Benchmark for K3Nb2AsSe11 (Cc)

### Volume
| source | value | notes |
|---|---|---|
| PBE0 | 29.54 Å³/atom | calculated |
| HSEsol | 27.57 Å³/atom | calculated |
| MS2 | 28.61 Å³/atom | calculated |
| vdW-DF3-opt2 | 27.17 Å³/atom | calculated |
| r2SCANh | 28.87 Å³/atom | calculated |
| HSE06+D3 | 25.81 Å³/atom | calculated |
| r2SCAN+D3 | 27.53 Å³/atom | calculated |
| LDA | 25.43 Å³/atom | calculated |
| rVV10 | 28.33 Å³/atom | calculated |
| r2SCAN | 28.88 Å³/atom | calculated |
| PBEsol | 27.15 Å³/atom | calculated |
| PBE | 29.95 Å³/atom | calculated |
| optB88-vdW | 27.95 Å³/atom | calculated |
| HSE06 | 29.12 Å³/atom | calculated |
| expt. | 27.76 Å³/atom | diffraction |